Calculated properties

compound  symmetry  case  functional  result  experimental value
ReMn2K2O6  C2/m, no. 12  -  r²SCAN  magnetic moment 0.00 μ_B/atom  -
NbTaS  P4/nmm, no. 129  -  r2SCAN+rVV10  ΔHf -0.70 eV/atom  -
Al4Zn2AuCa  P4/mmm, no. 123  -  r²SCAN  shear modulus 40 GPa; Young modulus 104 GPa  -
ferrous oxide  C2/m, no. 12  -  r2SCANh  calculated electronic band gap 0.00 eV  -
TaPrNaKO5  P4/nmm, no. 129  -  r2SCAN+rVV10  ρ_calc 5.68 g/cm3; energy relative to the most stable decomposition products -17 meV atom⁻¹  -
BaH3N  C2/m, no. 12  -  r²SCAN  magnetic moment 0.00 μ_B/atom  -
InPt2Ba2  C2/c, no. 15  element: H  r²SCAN  average binding energy of interstitial H 0.60 eV/atom; volume expansion upon H insertion 25.3 %; hydrogen uptake in atoms per formula unit 2; ΔE vs. competing phases (H-filled host) -17 meV atom⁻¹  -
LaRbO2  R-3m, no. 166  -  GGA-PBE  mean atomic volume 20.2 Å³/atom  volume = 19.82 Å³/atom (diffraction)
NaAg(CN)2  C2/m  -  r²SCAN  ρ_calc 2.95 g/cm3; energy relative to the most stable decomposition products 230 meV atom⁻¹; E_coh per atom 4.81 eV/atom  -
Rb2Te  Fddd  -  HSE06  calculated electronic band gap 1.95 eV  Rb2Te (phase not stated): band gap = 3.3 eV
Bi4AuCu2La3  I-42d, no. 122  -  GGA-PBE  ΔHf -0.72 eV/atom  -
cuprous mercuric iodide  P-42m, no. 111  -  r2SCAN+rVV10  ΔHf -0.24 eV/atom  -